First-principles data

| formula | space group | case | measured | method | remark | result |
|---|---|---|---|---|---|---|
| Er₂MnB₄ | Ibam, #72 | - | - | DFT (PBE) | - | volume 14.9 Å³/atom |
| ZrTi₆PtSi₈ | Pm, #6 | at 7.5 GPa | - | r2SCAN meta-GGA | - | lattice constant a 4.961 Å; lattice constant b 3.648 Å; lattice constant c 12.79 Å; density 5.726 g/cm³; mean distance to the nearest neighbour 2.459 Å; shortest distance from Pt to its first shell of neighbours 2.451 Å |
| cadmium fluoride | P4₂/mnm, #136 | - | CdF2 (Fm-3m): volume 13.03 Å³/atom (diffraction) | revPBE | - | volume 16.6 Å³/atom |
| Sn4As | I4/mmm | on the lattice of Bi4As | - | PBE+rVV10L | - | density of states within about 0.2 eV of the Fermi level 0.604 states/eV per atom |
| BaLaFe2O6 | Fm-3m | -2% uniaxial strain along [111] | - | DFT (PBEsol) | - | density of states within about 0.2 eV of the Fermi level 0.337 states/eV per atom; spin polarisation near the Fermi level -46.90 %; largest spin moment on one atom 2.719 μB; energy relative to the unstrained cell 4.181 meV/atom; uniaxial stress, positive in tension -5.655 GPa |
| tetragonal barium titanate | P4mm, #99 | - | band gap 3.2 eV (tetragonal, approximate) | GW (G₀W₀@LDA) | - | computed band gap 3.40 eV |
| In₂GaAlSbAs₃ | Pmm2, #25 | -2% uniaxial strain along [010] | - | DFT (PBEsol) | - | lattice constant a 4.240 Å; lattice constant b 8.285 Å; lattice constant c 6.035 Å; density 5.270 g/cm³; mean distance to the nearest neighbour 2.532 Å; shortest distance from Sb to its first shell of neighbours 2.612 Å |
| InAlP₂ | P4̄m2, #115 | - | - | LDA (VWN) | - | mean electron mass 0.13 m_e |
| SnGe2Si2 | Cm | +1.5% biaxial strain in the (001) plane | - | DFT (PBEsol) | - | volume 24.2 Å³/atom |
| Sc₂NbVGa₄Sb₄ | C222, #21 | - | - | DFT (PBEsol) | - | energy of formation -0.31 eV/atom |
| KNa₃Ga₆ | I4mm, #107 | -3% biaxial strain in the (001) plane | - | DFT-LDA | doubtful | energy relative to the unstrained cell 14.83 meV/atom |
| calcium titanate | P4mm, #99 | - | - | DFT (PBE) | without LO-TO splitting | top optical phonon 714 cm-1 |
| InGaAsBi | Pmm2, #25 | - | - | DFT (PBEsol) | - | shear modulus (Hill average) 20.20 GPa; Young's modulus (Hill average) 53.09 GPa; Poisson's ratio (Hill average) 0.314; longitudinal speed of sound in a polycrystal 3.379 km/s; transverse speed of sound in a polycrystal 1.760 km/s; elastic Debye temperature 189.1 K |
| Cd₃STe₂ | Cm, #8 | +2.4% biaxial strain in the (001) plane, other dimensions held | - | r2SCAN meta-GGA | - | hole mass (harmonic mean over directions) 0.230 m_e; energy relative to the unstrained cell 10.07 meV/atom; mean in-plane stress, positive in tension 2.226 GPa |
| In7NP6 | Imm2 | - | - | GFN1-xTB (tight binding) | - | shear modulus (Hill average) 25.60 GPa; Young's modulus (Hill average) 68.02 GPa |
| TaNbP₂ | Pc, #7 | Pc order with 38% unlike pairs | - | DFT (PBEsol) | - | energy relative to the C2 order 0.252 meV/atom |